Simulation summary

With HSE, we obtain for MgS (magnesium sulphide) (P6₃mc, no. 186) (-2.25% biaxial strain in the (11-20) plane) a calculated E_gap of 4.5 eV. Calculations on PtAu (P-6m2) (+1.5% biaxial strain in the (0001) plane) with GGA-PBEsol yield a calculated E_gap of 0.0 eV. Experiment gives unstrained Au0.5Pt0.5 (alloy) a band gap of 0 eV (metallic, no gap). With GW (G₀W₀@PBE), we obtain for wurtzite zinc(II) sulfide (P6₃mc, no. 186) a calculated E_gap of 3.4 eV. Measurements on ZnS (P63mc) find a band gap of 3.91 eV (2H, 2 K, gap at Gamma). Calculations on ScB₂N₃ (Amm2, no. 38) (on the lattice of AlB2N3) with rVV10 yield a calculated E_gap of 0.3 eV. Calculations on CdO (cadmium(II) oxide) (P4₂/mnm, no. 136) with PBE+D3(BJ) yield a calculated E_gap of 0.0 eV. In experiments on CdO (phase not stated), the band gap is 0.84 eV (indirect). With r2SCAN+rVV10, we obtain for CrSb₂F₁₂ (P1̄, no. 2) a calculated E_gap of 0.5 eV. Calculations on TiSiN₂O (Cc, no. 9) with GGA-PBE yield a calculated E_gap of 2.4 eV. Calculations on LuYO₃ (P3m1, no. 156) (on the lattice of LaYO3) with GGA-PBE yield a calculated E_gap of 3.7 eV. Calculations on MgPbO₃ (R3c, no. 161) (at 5 GPa) with mBJ yield a calculated E_gap of 2.1 eV. With r2SCAN+D4, we obtain for InAl₂AsBi₂ (Cm, no. 8) a calculated E_gap of 0.0 eV. With GGA-PBEsol, we obtain for InAl4As3Sb2 (R3m) a calculated E_gap of 0.4 eV. Calculations on Ca₂AuGaO₄ (P4/mmm, no. 123) with LDA yield a calculated E_gap of 0.0 eV. Calculations on TiTaNbN₃ (C2, no. 5) with GGA-PBEsol yield a calculated E_gap of 0.0 eV. Calculations on CaSi₂ (calcium disilicide) (P4₁32, no. 213) with revTPSS yield a calculated E_gap of 0.0 eV. Measurements on CaSi2 (6-layer polytype, R-3m) find a band gap of 0 eV (metallic, no gap). Calculations on TiRuTe (F4̄3m, no. 216) with r²SCAN yield a calculated E_gap of 1.0 eV. With r2SCAN+D4, we obtain for InGaN₂ (P4̄m2, no. 115) (+0.5% biaxial strain in the (001) plane) a calculated E_gap of 0.7 eV. In experiments on In0.5Ga0.5N (alloy, wurtzite, P63mc), the band gap is 1.75 eV (film, 295 K, optical absorption). Calculations on GeSiO4 (F-43m) with HSE yield a calculated E_gap of 6.2 eV. Calculations on CaMg2Bi2 (P-3m1) (-4.5% uniaxial strain along [11-20], other dimensions held) with B3LYP yield a calculated E_gap of 1.7 eV. Calculations on Cu₂Se (cuprous selenide) (Pn3̄m, no. 224) with GGA-PBE yield a calculated E_gap of 1.7 eV. In the lab, Cu2Se (phase not stated) shows a band gap of 1.2 eV. With r²SCAN, we obtain for Ni2Pt2GeSi3 (Pm) (-0.8% uniaxial strain along [010]) a calculated E_gap of 0.0 eV. With HSE06@PBE, we obtain for NaAgO (I4/mmm, no. 139) (+1% uniaxial strain along [001]) a calculated E_gap of 2.4 eV. Calculations on CdSn₃Cu₂O₆ (P4mm, no. 99) with r²SCAN yield a calculated E_gap of 0.0 eV. Calculations on Ga₆AsN₅ (P31m, no. 157) (+1.6% biaxial strain in the (0001) plane) with r2SCAN+rVV10 yield a calculated E_gap of 1.1 eV. With GGA-PBEsol, we obtain for InGa₆Sb₇ (Imm2, no. 44) (+0.75% uniaxial strain along [010]) a calculated E_gap of 0.0 eV.